## TiPdIn (Cmcm)
r²SCAN results
energy of formation: -0.49 eV/atom

## ordered Cd0.2Zn0.8Te (P3m1)
r2SCAN+rVV10 results
hole mass (harmonic mean over directions): 0.370 m_e

## ordered BaAl1.5Ga0.5O4 (P1)
PBEsol results
mean electron mass: 0.41 m_e

## AgCd2InSe4 (Cm)
HSE06 results
mean electron mass: 0.10 m_e

## LaPd3Au2 (P6/mmm), constrained to the SrPd3Au2 lattice
r²SCAN results
resistivity times mean free path, ρλ (along c): 10.72 10⁻¹⁶ Ω m²

## ZrRuFeSn (F-43m), uniaxial strain ∥ [110]: +1.6%
r2SCAN+rVV10 results
volume: 15.9 Å³/atom

## ordered Rb0.5Na0.5TaO3 (Fm-3m), constrained to the KNaTa2O6 lattice
r2SCANh results
computed smallest direct gap: 3.446 eV

## Zn3NCl2I (Pm)
LDA results
volume: 20.2 Å³/atom

## Ni3Cu2Ga (P2/m)
r²SCAN results
lattice constant a: 3.678 Å
lattice constant b: 3.337 Å
lattice constant c: 5.761 Å
density: 9.240 g/cm³
mean distance to the nearest neighbour: 2.459 Å
mean distance from Ni to its 12 nearest neighbours: 2.513 Å

## Au2InSn2Sb (P-4m2)
LDA results
density of states within about 0.4 eV of the Fermi level: 0.434 states/eV per atom

## NaAuCdSiS2Se2 (P1)
r2SCAN+D3(BJ) results
mean electron mass: 0.30 m_e

## Ag5Sn (R32), (10-10) plane strained biaxially by +3.6%, remaining dimensions unchanged
PET-OMAD-S (machine-learned potential) results
energy relative to the unstrained cell: 25.88 meV/atom
mean in-plane stress, positive in tension: 5.962 GPa

## HgSc4Sb4S (R3m)
mBEEF results
energy of formation: -0.54 eV/atom

## Y3PdAg2 (P4/mmm)
r2SCAN+SOC results
density of states within about 0.4 eV of the Fermi level: 0.668 states/eV per atom

## Na2YScSe4 (P2/m)
RS-DDH results
computed band gap: 2.66 eV

## WMo2S5Te (Cm)
SCAN+rVV10 results
mean electron mass: 0.62 m_e

## Sc2MnNi2Sn (P-3m1), constrained to the Sc2MnRu2Sn lattice
r2SCAN+rVV10 results
net moment: 0.75 μB/atom

## NiSiO3 (R-3)
SCAN results
largest spin moment on one atom: 1.686 μB

## Al2NP (R3m), -4.5% biaxial strain in the (0001) plane, other dimensions held
HSEsol results
energy relative to the unstrained cell: 58.02 meV/atom
mean in-plane stress, positive in tension: -16.08 GPa

## Ti2Rh2CoNi3 (Fmmm)
r2SCAN+rVV10 results
volume: 12.3 Å³/atom

## Cs2Li4Br3Cl3 (I222)
r²SCAN results
mean electron mass: 0.40 m_e

## CuSiAsS (R3m)
PBEsol results
remark: doubtful: the gap is so narrow that the bands may be crossed or inverted
computed band gap: 0.11 eV

## Sn2PtS6 (P-3m1)
HSE06 results
computed band gap: 1.61 eV

## anti-NiAs-type NbN, uniaxial strain ∥ [1-100]: +0.75%
MN15-L results
density of states within about 0.2 eV of the Fermi level: 0.187 states/eV per atom
mean Fermi velocity: 4.725 10⁵ m/s

## Co2NiAl (P4/mmm)
LDA results
density of states within about 0.2 eV of the Fermi level: 1.319 states/eV per atom
mean Fermi velocity: 1.904 10⁵ m/s
spin polarisation near the Fermi level: -53.86 %
largest spin moment on one atom: 1.128 μB

## InAl2P2Bi (P3m1)
r2SCAN+SOC results
remark: doubtful
density of states within about 0.2 eV of the Fermi level: 0.294 states/eV per atom

## BaTeI (Immm)
PBEsol results
remark: doubtful
mean electron mass: 0.31 m_e

## ordered CdS0.6Se0.2Te0.2 (Imm2)
HSE06 results
elastic Debye temperature: 201.4 K

## SiO2 (Cc), -0.8% biaxial strain in the (010) plane
HSE06 results
computed smallest direct gap: 7.569 eV
observed: unstrained SiO2 (P42/mnm): optical gap 8.75 eV (single crystal, 290 K, optical absorption threshold)

## ZrVGe (P4/nmm)
PET-OMAD-S (machine-learned potential) results
elastic constant C11: 164.6 GPa
elastic constant C12: 167.7 GPa
elastic constant C13: 83.42 GPa
elastic constant C33: 275.0 GPa
elastic constant C44: 80.26 GPa

## ZrSnSe4 (P2/m)
r2SCAN+D3(BJ) results
lowest optical phonon at the zone centre (negative if imaginary): 36.15 cm⁻¹

## L10 FePt (P4/mmm)
r²SCAN results
net moment: 1.77 μB/atom
observed: net moment 1.7 μB/atom